Calculated properties

[N12] monoclinic AuSi7C8 [No. 8], dopants on mutually distant sites: pair interaction energy (negative = attractive) = -2.119 eV
[HSE06] tetragonal ScGe2TaO8 [No. 82], neutral Va_Ge defect (site 2 of 2), 24-site supercell: calculated max. energy gap near E_F = 2.439 eV, calculated occupied-unoccupied gap = 2.439 eV, total magnetic moment per cell = 4 μB, maximum local spin moment = 0.834 μB
[r2SCAN] orthorhombic Ga3AlP3Sb [No. 38], Zn_Al defect, 1 out of 4: lattice constant a = 3.905 Å, b-axis lattice constant = 8.004 Å, unit cell dimension c = 11.38 Å, mean dopant–neighbour distance over the 4 closest atoms = 2.438 Å, ΔV_atom/V_atom = -0.722 %
[HSE06] Zr2PdH2 [I4/mmm]: calculated band gap = 0.00 eV
[PBEsol] RbCdSbBr2Cl4 [C2]: bulk modulus B = 13 GPa
[HSE06] hexagonal Nb2CN (11-20) surface [No. 187], 6.0 Å thick (remark: doubtful: it includes the strain energy of another functional's geometry): E_surf = 3.06 J/m2
[MACE-MPA-0+D3(BJ) (machine-learned potential)] In4Al3P7 [R3m], neutral P-on-Al antisite (site 2 of 3), 42-atom cell, from the pure elements: E_f = 2.48 eV
[r2SCAN] tetragonal Mn2GeSe4 (101) surface [No. 121], 5.1 Å thick (remark: not the ground state): EA = 4.52 eV
[PET-OMat-S (machine-learned potential)] Cu2ZnSnSe2Te2 [Fmm2], neutral Se vacancy, 32-atom cell, from the pure elements: E_f = 1.65 eV
[PBEsol] rhombohedral Cd4Zn3S4Se3 [No. 160], neutral Zn_i defect, 42-site supercell: calculated max. energy gap near E_F = 0.268 eV, calculated occupied-unoccupied gap = 0.166 eV
[HSE06] Hf3TiP4 [P3m1], (11-20) surface, 9.0 Å film: calculated band gap = 0.00 eV
[N12] tetragonal zinc germanium arsenide [No. 115], Ga_Ge defect, 1 out of 8 (remark: doubtful): near-Fermi-level density of states (DOS, window half-width ≈ 0.4 eV) = 0.229 states/eV per atom
[HSE06] monoclinic Li3Ba2TaN4 (001) surface [No. 15], 19.2 Å thick: E_surf = 0.89 J/m2
[r2SCAN+rVV10] 3R β-CuCNS [R3m], Sb substituting for C, 1 in 8: calculated max. energy gap near E_F = 0.880 eV, calculated occupied-unoccupied gap = 0.154 eV [experiment: undoped CuCNS (beta, hexagonal (rhombohedral), R3m): band gap = 3.6 eV (powder, UV-visible absorption)]
[optB86b-vdW] orthorhombic ZrCuSn (010) surface [No. 62], 8.6 Å thick: near-Fermi-level density of states (DOS, window half-width ≈ 0.2 eV) = 0.671 states/eV per atom
[HSE06] monoclinic In7GaP6Sb2 [No. 8], Ge_In defect (site 4 of 5), 1 out of 14: calculated max. energy gap near E_F = 0.579 eV, calculated occupied-unoccupied gap = 0.000 eV